Formula; Symmetry; System; Functional; Remark; Result; expt.
TaMoTe4; -; two-dimensional crystal; MS2; -; density of states within about 0.2 eV of the Fermi energy 0.670 states/eV per atom; -
NbSe2; -; sheet; GFN1-xTB (tight binding); -; "density of states within about 0.2 eV of the Fermi energy 1.599 states/eV per atom; mean 2D Young's modulus 3.55 N/m"; -
In4PO4I; C2/m; +2% strain applied along the [100] axis; r²SCAN; doubtful: the average over energy may be far from the value at the Fermi level itself, and can even change the other way; density of states within about 0.2 eV of the Fermi energy 0.285 states/eV per atom; -
hcp aluminum; P6_3/mmc; starting from hexagonal close packing; PBEsol; -; "density of states within about 0.2 eV of the Fermi energy 0.425 states/eV per atom; average Fermi velocity 14.65 10⁵ m/s; isotropic shear modulus μ (Hill approximation) 22.65 GPa; polycrystalline Young's modulus (Hill) 62.05 GPa; total energy with respect to the face-centered cubic phase 32.68 meV atom⁻¹"; Al (Fm-3m): shear modulus = 26 GPa (bulk), Young's modulus = 70 GPa (thin rod)
CuAl3; Cmmm; -; AM05; -; "density of states within about 0.2 eV of the Fermi energy 0.351 states/eV per atom; average Fermi velocity 10.29 10⁵ m/s"; -
rock-salt hafnium mononitride; -; -; LDA; -; "density of states within about 0.2 eV of the Fermi energy 0.311 states/eV per atom; average Fermi velocity 10.74 10⁵ m/s"; -
rock-salt TaC; Fm-3m; at 10 GPa; PBE; -; "density of states within about 0.2 eV of the Fermi energy 0.311 states/eV per atom; average Fermi velocity 9.700 10⁵ m/s; ħω_p (directional average) 8.357 eV; bulk resistivity × MFP, directional mean 6.913 10⁻¹⁶ Ω m²"; TaC (Fm-3m) at ambient pressure: plasma energy = 7.9 eV (fit to optical phase data)
SRO (SrRuO3); Imma; -; PBE; doubtful; "density of states within about 0.2 eV of the Fermi energy 0.389 states/eV per atom; spin polarization ratio near the Fermi energy -52.35 %; maximum atom-resolved spin moment 1.360 μB"; SrRuO3 (perovskite, Pnma): ordered moment = 1.4 μB (for Ru, neutron diffraction)
AuAl; R-3m; -; LDA; -; "density of states within about 0.2 eV of the Fermi energy 0.334 states/eV per atom; average Fermi velocity 10.52 10⁵ m/s; isotropic shear modulus μ (Hill approximation) 28.00 GPa; polycrystalline Young's modulus (Hill) 78.37 GPa; C11 130.3 GPa; C12 109.3 GPa"; -
La3Sc; Imm2; +2.4% strain along [010], no Poisson relaxation; BLYP; doubtful: the average over energy may be far from the value at the Fermi level itself, and can even change the other way; density of states within about 0.2 eV of the Fermi energy 1.913 states/eV per atom; -
Ta2Nb2MoC5; Imm2; -; r2SCAN+rVV10; -; density of states within about 0.2 eV of the Fermi energy 0.412 states/eV per atom; -
ScTiO3; R-3c; -; r²SCAN; -; "density of states within about 0.2 eV of the Fermi energy 0.163 states/eV per atom; spin polarization ratio near the Fermi energy 99.49 %; maximum atom-resolved spin moment 0.596 μB"; -
Si4CGe3; Amm2; +3% uniaxial strain along [100]; PBEsol; -; density of states within about 0.2 eV of the Fermi energy 0.137 states/eV per atom; -
BiTaSe4; Cm; +2% biaxial strain in the (100) plane; optB88-vdW; -; "density of states within about 0.2 eV of the Fermi energy 0.342 states/eV per atom; strain energy Es 6.611 meV atom⁻¹; mean in-plane stress σ∥ (positive = tensile) 1.879 GPa"; -
VHfTa2Ge2; Amm2; at 6 GPa; LDA; -; density of states within about 0.2 eV of the Fermi energy 0.670 states/eV per atom; -
Ac2ZnGe; Fm-3m; -; PBEsol; -; "density of states within about 0.2 eV of the Fermi energy 0.877 states/eV per atom; average Fermi velocity 3.750 10⁵ m/s; isotropic shear modulus μ (Hill approximation) 22.24 GPa; polycrystalline Young's modulus (Hill) 58.36 GPa; C11 74.22 GPa; C12 40.59 GPa"; -
ordered CdSnS1.5Te0.5; Pmmm; 4 GPa; revPBE+SOC; -; density of states within about 0.2 eV of the Fermi energy 0.199 states/eV per atom; -
Li2ScTaS4; P2/m; -; optB88-vdW; -; density of states within about 0.2 eV of the Fermi energy 0.346 states/eV per atom; -
Pt2NiCuAl5; P3m1; 4.5 GPa; PBE; -; density of states within about 0.2 eV of the Fermi energy 0.504 states/eV per atom; -
IrCu2; I4/mmm; under biaxial strain of -1.5% in the (110) plane; PBEsol; -; "density of states within about 0.2 eV of the Fermi energy 0.901 states/eV per atom; average Fermi velocity 3.738 10⁵ m/s; strain energy Es 5.551 meV atom⁻¹"; -
Sn4Ge3; C2/m; 2 GPa; PBE; doubtful; density of states within about 0.2 eV of the Fermi energy 0.458 states/eV per atom; -
Fe3PdN; Pm-3m; -; revTPSS; -; "density of states within about 0.2 eV of the Fermi energy 0.739 states/eV per atom; spin polarization ratio near the Fermi energy -68.90 %; maximum atom-resolved spin moment 2.610 μB"; -
CaPd2P2; I4/mmm; in the CaPd2As2 lattice; PBE; -; "density of states within about 0.2 eV of the Fermi energy 0.451 states/eV per atom; ħω_p (directional average) 4.501 eV; basal-plane Drude plasma energy ħω_p 3.880 eV; c-axis Drude plasma frequency 5.538 eV; bulk resistivity × MFP, directional mean 14.26 10⁻¹⁶ Ω m²; ρλ perpendicular to the c-axis 18.23 10⁻¹⁶ Ω m²"; -
NiPt; P3m1; under biaxial strain of +1.6% in the (11-20) plane; PBE; -; "density of states within about 0.2 eV of the Fermi energy 1.555 states/eV per atom; spin polarization ratio near the Fermi energy -65.32 %; maximum atom-resolved spin moment 0.837 μB; strain energy Es 7.738 meV atom⁻¹; mean in-plane stress σ∥ (positive = tensile) 5.718 GPa"; unstrained Ni0.5Pt0.5 (alloy, Fm-3m): ordered moment = 0.28 μB (for Ni, magnetic diffuse neutron scattering)